Task: estimate the LAK result for cubic LaNiO3 [Pm-3m].
Answer: calculated band gap 0.00 eV
In experiments on LaNiO3 (R-3c), the band gap is 0 eV (a metal, no gap).

Q: What does r²SCAN+rVV10 give for NaCl-type SnSb (biaxial ε∥ = +2.4%, (001) plane)?
A: The calculated band gap is 0.00 eV.
As measured, unstrained SnSb (alloy, R-3m) has a band gap of 0 eV (metallic, no gap).